Computed values

cubic SrF2, (110)-oriented surface, 14.3 Å film
functional: HSE06
IP: 8.03 eV
experimental value: SrF2 (Fm-3m): ionisation energy 10.96 eV (printed as work function, Fermi energy plus half the gap)

ordered In0.5Ga0.5P0.5Sb0.5 [P3m1, no. 156], (11-20)-oriented surface, 4.2 Å film
functional: r2SCAN
IP: 5.46 eV

rock-salt NaI, (110)-oriented surface, 4.5 Å film
functional: PBEsol
IP: 5.82 eV
experimental value: NaI (Fm-3m): ionisation energy 7.3 eV (photoemission threshold)

low cristobalite (SiO2), (001)-oriented surface, 5.2 Å film
functional: PBE
IP: 7.63 eV
experimental value: SiO2 (amorphous): ionisation energy 9.4 eV

ordered W0.5Mo0.5O3 [Pm, no. 6], isolated sheet, 2 layers
functional: HSE06@PBE
remark: doubtful
IP: 8.76 eV

GaAl2P2N [Imm2], (100) surface, 9.0 Å film
functional: PBE0@PBE
IP: 6.09 eV

SnSSe [C2/m], sheet, 2 layers
functional: PBEsol+D3(BJ)
IP: 6.20 eV

Si2CGe [Cm, no. 8], (010)-oriented surface, 3.4 Å film
functional: PBEsol+D3(BJ)
IP: 4.85 eV

CsGaS2-mC16 [C2/c, no. 15], (001)-oriented surface, 8.3 Å film
functional: HSE06
IP: 5.94 eV

CsKPtCl3Br3 [R3m, no. 160], (11-20)-oriented surface, 11.2 Å film
functional: PBE
IP: 6.62 eV

ordered AlAs0.5Sb0.5 [R3m, no. 160], (11-20)-oriented surface, 6.2 Å film
functional: LDA
IP: 5.26 eV

PbSnSeTe [R3m, no. 160], (11-20)-oriented surface, 8.7 Å film
functional: PBEsol
IP: 4.61 eV

AlGa2B3N6 [Cm, no. 8], (010)-oriented surface, 8.6 Å film
functional: r2SCAN
remark: doubtful: the cells may differ in a second way, such as a distortion that only some of them made, so their differences needn't come from the stated change
IP: 5.46 eV

Bi2S3 [R-3m, no. 166], isolated sheet, 3 layers
functional: r²SCAN+D3(BJ)
IP: 6.32 eV

rutile TiO2 [P42/mnm, no. 136], (001)-oriented surface, 5.9 Å film
functional: vdW-DF
IP: 6.79 eV
experimental value: ionisation energy 7.36 eV (single crystal, (001) face, photoelectron spectroscopy)

ordered Hf0.5Zr0.5SSe, isolated sheet
functional: AM05
IP: 5.75 eV